According to HSE, C2Ge3PbSi14 [Pm] (+2% equibiaxial strain in (100), other strain components zero) has a calculated smallest direct gap of 0.162 eV. According to HSE06+D3, HfSe3 [P2_1/m] (uniaxial strain ∥ [010]: -1.5%) has a calculated smallest direct gap of 1.209 eV, an energy relative to the unstrained cell of 2.340 meV/atom and a uniaxial stress, positive in tension of -2.070 GPa. According to HISS, C18H14O2S2 [P-1] (at 2 GPa) has a calculated smallest direct gap of 1.693 eV and a hole mass (harmonic mean over directions) of 1.343 m_e. As measured, unstrained O5V2 (Pmmn) has a smallest direct gap of 2.3 eV (powder, diffuse reflectance). According to r²SCAN+D3(BJ), β-O5V2 (under biaxial strain of +1% in the (001) plane) has a calculated smallest direct gap of 2.045 eV. According to GGA-PBEsol, Be2Se2TeZn [I-4m2] has a calculated smallest direct gap of 2.155 eV. According to HSE, Cd3Hg2Te6Zn [Cm] (under biaxial strain of -3% in the (001) plane) has a calculated smallest direct gap of 0.941 eV. At the r²SCAN level, ordered PbS0.5Te0.5 [R3m] (under biaxial strain of +0.5% in the (0001) plane) shows a calculated smallest direct gap of 0.872 eV. When unstrained CdO3Si (P21/c) is measured, the band gap is 5.1 eV (powder, 10 K, synchrotron UV-VUV luminescence excitation edge). According to HSEsol, parawollastonite-type CdO3Si (+2% [010] uniaxial strain, lateral dimensions fixed) has a calculated smallest direct gap of 4.285 eV.